Crystal	Symmetry	Case	Functional	Remark	Result	lab value
hexagonal ZrSiC2	P63mc	-	HSE06 hybrid DFT	-	lattice constant a 3.302 Å; lattice constant c 11.21 Å; density 4.498 g/cm³; mean distance to the nearest neighbour 1.970 Å; shortest distance from C to its first shell of neighbours 1.890 Å; longest distance from C to its first shell of neighbours 2.110 Å	-
YHOSe	P21/m	-1.5% biaxial strain in the (001) plane	MACE-MPA-0+D3(BJ) (machine-learned potential)	-	volume 16 Å³/atom	-
monoclinic GaFrS2	C2/c	-	DFT (PBEsol)	-	bulk modulus 16 GPa	-
triclinic TlScLi2S2Se2	P1	-	HSE06+BSE	-	binding energy of the lowest direct exciton 0.430 eV; energy of the lowest bright exciton 2.412 eV	-
SrAgIn	C2/m	-	r2SCAN meta-GGA	-	density of states within about 0.2 eV of the Fermi level 0.511 states/eV per atom; Drude plasma energy (mean over directions) 3.664 eV; resistivity times mean free path, ρλ (mean over directions) 21.40 10⁻¹⁶ Ω m²	-
AgMg2AlTe4	I-42m	at 1.5 GPa	DD-RSH-CAM	-	calculated smallest direct gap 3.198 eV	-
cubic AlCuRhTi	F-43m	-	DFT (PBEsol)	-	phonon-limited resistivity at 300 K 53 μΩ cm	-
InAlTe3	Cc	-	PET-MAD-S 1.6 (machine-learned potential)	-	shear modulus (Hill average) 14.91 GPa; Young's modulus (Hill average) 36.46 GPa; Poisson's ratio (Hill average) 0.222; longitudinal speed of sound in a polycrystal 2.888 km/s; transverse speed of sound in a polycrystal 1.726 km/s; elastic Debye temperature 174.2 K	-
cinnabar HgTe	-	(11-20) plane strained biaxially by -2%	HSE06 hybrid DFT	-	calculated smallest direct gap 1.245 eV; energy relative to the unstrained cell 3.360 meV/atom; mean in-plane stress, positive in tension -0.781 GPa	unstrained HgTe (F-43m): band gap = 0 eV (a semimetal, at an unstated temperature)
trigonal PtLaAsO6	P312	-	QSGW	-	calculated smallest direct gap 5.582 eV	-
monoclinic WO3	P21/c	ε_[100] = -3%, uniaxial	DFT (PBEsol)	-	energy relative to the unstrained cell 0.907 meV/atom; uniaxial stress, positive in tension -0.888 GPa	-
tetragonal Nb4Ta3Hf	P4/mmm	-	DFT (PBEsol)	-	lowest optical phonon at the zone centre (negative if imaginary) 80.55 cm⁻¹; resistivity from phonons at 300 K (in the basal plane) 27.77 μΩ cm; resistivity from phonons at 300 K (along c) 29.99 μΩ cm; electron-phonon coupling constant λ 1.524; electrons' mean free path at 300 K 1.760 nm	-
Pb3SnS4	Amm2	+1.6% biaxial strain in the (001) plane, other dimensions held	r2SCAN+rVV10	-	energy relative to the unstrained cell 5.436 meV/atom; mean in-plane stress, positive in tension 2.066 GPa	-
hexagonal Ni6GeSi2	P-6	-	BEEF-vdW	-	formation energy -0.5 eV/atom	-
Sc3As2	R-3m	-	r2SCAN meta-GGA	-	lowest optical phonon at the zone centre (negative if imaginary) 98.29 cm⁻¹	-
tetragonal ordered Hf0.5Zr0.5TaGe	I4mm	-	DFT (PBEsol)	-	density of states within about 0.2 eV of the Fermi level 0.459 states/eV per atom; shear modulus (Hill average) 68.82 GPa; Young's modulus (Hill average) 181.2 GPa; elastic constant C11 212.7 GPa; elastic constant C12 181.9 GPa; elastic constant C13 90.98 GPa	-
orthorhombic Al3Sr2	Fdd2	-	DFT (PBEsol)	-	bulk modulus 40 GPa	-
hexagonal LaKPo2	P63/mmc	-	PET-MAD-S 1.6 (machine-learned potential)	-	bulk modulus 31 GPa	-
tetragonal ZnPd2Ta3	P4mm	-	DFT (PBEsol)	-	resistivity times mean free path, ρλ (along c) 25.08 10⁻¹⁶ Ω m²	-
BaP3	C2/m	-	HSE06 hybrid DFT	-	calculated smallest direct gap 1.333 eV	-
monoclinic ordered Sn0.25Ge0.25Si0.5O2	C2/m	-	HSE06+BSE	-	refractive index at 589 nm with excitons 1.944	-
MgHfSe3	R-3	-	PET-OMat-S (machine-learned potential)	without LO-TO splitting	highest zone-center phonon frequency 228 cm-1	-
rhombohedral Mo2TiSi2C5	R3m	-	DFT (PBEsol)	-	formation energy 0.1 eV/atom	-
B4 MgSe	-	-	DFT-LDA	-	calculated band gap 2.3 eV	MgSe (zincblende, F-43m): band gap = 4.0 eV
trigonal MgCa2Te3	P-3m1	-	r2SCAN meta-GGA	-	volume 30 Å³/atom	-
orthorhombic GaRu3NbTi	Amm2	ε_[001] = +3%, uniaxial	r2SCAN meta-GGA	-	lowest optical phonon at the zone centre (negative if imaginary) 119.7 cm⁻¹	-
monoclinic InGaMgSe2Te2	C2	-	HSE06 hybrid DFT	-	calculated band gap 2.0 eV	-
trigonal Sn2Ir2Cd	P-3m1	(0001) plane strained biaxially by +1%	r2SCAN meta-GGA	-	volume 20 Å³/atom	-
trigonal PtSrSO6	P312	-	MACE-MPA-0 (machine-learned potential)	-	elastic constant C44 39.91 GPa; Poisson's ratio (Hill average) 0.285; longitudinal speed of sound in a polycrystal 5.687 km/s; transverse speed of sound in a polycrystal 3.119 km/s; elastic Debye temperature 440.2 K	-
beta-GeTe	-	-	rVV10	-	density 5.876 g/cm³; mean distance to the nearest neighbour 3.047 Å; lattice constant a 6.094 Å; shortest distance from Ge to another atom 3.047 Å	density = 6.14 g/cm³ (halite), a = 6.012 Å (diffraction)
La4Ti4SiGeO18	Cm	-	r2SCAN meta-GGA	-	formation energy -3.4 eV/atom	-
Bi2Se2Te	I4/mmm	-	DFT (PBEsol)	-	density of states within about 0.2 eV of the Fermi level 0.264 states/eV per atom	-